Simulation summary

BaLiBSe3 (C2/m), at 6 GPa | HSE | lattice constant a 11.04 Å | lattice constant b 6.826 Å | lattice constant c 7.997 Å | density 5.000 g/cm³ | mean distance to the nearest neighbour 2.223 Å | mean distance from the Li site to its 5 nearest neighbours 2.504 Å
indium gallium aluminum antimonide (InGa$_{4}$Al$_{3}$Sb$_{8}$) (R3m) | r²SCAN | lattice constant a 4.387 Å | lattice constant c 85.94 Å | density 5.038 g/cm³ | mean distance to the nearest neighbour 2.670 Å
cobalt aluminum germanide (Co$_{2}$AlGe$_{2}$) (P$\bar{3}$m1), +2% biaxial strain in the (0001) plane | r²SCAN | lattice constant a 4.103 Å | lattice constant c 4.672 Å | density 7.072 g/cm³ | mean distance to the nearest neighbour 2.357 Å | shortest distance from Ge to its first shell of neighbours 2.328 Å | longest distance from Ge to its first shell of neighbours 2.865 Å
GaAl$_{3}$BAs$_{5}$ (R3m), +0.75% biaxial strain in the (0001) plane | HSE | lattice constant a 3.927 Å | lattice constant c 48.00 Å | density 4.166 g/cm³ | mean distance to the nearest neighbour 2.349 Å | shortest distance from As to its first shell of neighbours 2.073 Å | longest distance from As to its first shell of neighbours 2.469 Å
scandium aluminum nitride (Sc$_{3}$AlN$_{4}$) (R$\bar{3}$m) | GGA-PBEsol | lattice constant a 3.097 Å | lattice constant c 30.16 Å | density 4.333 g/cm³ | mean distance to the nearest neighbour 2.174 Å | shortest distance from Sc to its first shell of neighbours 2.209 Å | longest distance from Sc to its first shell of neighbours 2.213 Å
Pb$_{4}$Cd$_{2}$S$_{3}$Se$_{3}$ (C2/m), +0.75% uniaxial strain along [010] | HSE | lattice constant a 7.272 Å | lattice constant b 12.60 Å | lattice constant c 7.276 Å | density 7.398 g/cm³ | mean distance to the nearest neighbour 2.838 Å | shortest distance from Pb to its first shell of neighbours 2.907 Å
InGa$_{2}$P$_{2}$As (I$\bar{4}$m2), at 0.5 GPa | r²SCAN | lattice constant a 3.993 Å | lattice constant c 17.06 Å | density 4.774 g/cm³ | mean distance to the nearest neighbour 2.419 Å | shortest distance from In to its first shell of neighbours 2.527 Å | longest distance from In to its first shell of neighbours 2.527 Å
magnesium cadmium mercury telluride (Mg$_{2}$Cd$_{2}$HgTe$_{5}$) (R3m), at 3 GPa | HSE | lattice constant a 4.521 Å | lattice constant c 55.02 Å | density 5.689 g/cm³ | mean distance to the nearest neighbour 2.753 Å | shortest distance from Hg to its first shell of neighbours 2.777 Å | longest distance from Hg to its first shell of neighbours 2.779 Å
alpha-HfNBr | r²SCAN+D3(BJ) | lattice constant a 3.550 Å | lattice constant b 4.089 Å | lattice constant c 8.641 Å | density 7.213 g/cm³ | mean distance to the nearest neighbour 2.320 Å [measured: a = 3.561, b = 4.117, c = 8.644 Å (diffraction, on the paper's own axes)]
Ga$_{3}$AlN$_{3}$As (Pm), -1.2% biaxial strain in the (001) plane | r²SCAN | lattice constant a 5.410 Å | lattice constant b 3.312 Å | lattice constant c 5.943 Å | density 5.506 g/cm³ | mean distance to the nearest neighbour 1.994 Å | shortest distance from As to its first shell of neighbours 2.276 Å
Pb$_{5}$S$_{2}$Se$_{2}$Te (R3m), +1% uniaxial strain along [0001] | HSE | lattice constant a 4.338 Å | lattice constant c 53.88 Å | density 7.860 g/cm³ | mean distance to the nearest neighbour 3.054 Å | shortest distance from Te to its first shell of neighbours 3.212 Å | longest distance from Te to its first shell of neighbours 3.228 Å
MgCdSTe (Pmm2), -1.5% biaxial strain in the (001) plane | r²SCAN | lattice constant a 4.283 Å | lattice constant b 4.310 Å | lattice constant c 6.190 Å | density 4.307 g/cm³ | mean distance to the nearest neighbour 2.577 Å | shortest distance from Te to its first shell of neighbours 2.754 Å